AsHg2I (R3m, rhombohedral) was studied in PET-MAD-S 1.6 (machine-learned potential), where its volume equals 34.3 Å³/atom. zinc-blende Si0.5Ge0.5 was studied in optB88-vdW, where its volume equals 22.2 Å³/atom. Measurements on Ni2Si (P63/mmc) find a volume of 10.22 Å³/atom (diffraction). Within PBEsol, Ni2Si (P-62m, hexagonal) is found to have a volume of 10.7 Å³/atom. In experiments on Bi2Te3 (R-3m), the volume is 33.95 Å³/atom (diffraction). Bi2Te3 (R-3m, rhombohedral) was studied in PBE+D3(BJ), where its volume equals 33.6 Å³/atom.